1T-SnSe2 (space group P-3m1), +1% strain applied along the [1-100] axis | r2SCAN+rVV10 | average volume per atom: 26 A^3/atom; vs experiment: unstrained SnSe2 (P-3m1): volume 25.74 Å³/atom (diffraction)
HfTi3O8 (space group C222), +4.5% biaxial strain in the (010) plane | GFN1-xTB (tight binding) | average volume per atom: 11 A^3/atom